r²SCAN run on Sr3SiS in P3m1, at 4 GPa finished: volume = 29.4 Å³ per atom
PET-OMat-S (machine-learned potential) run on β-MnO2 in P42/mnm, +2.25% uniaxial strain along [110] finished: volume = 9.9 Å³ per atom; vs experimental value: unstrained MnO2 (P42/mnm): volume 9.21 Å³/atom (diffraction)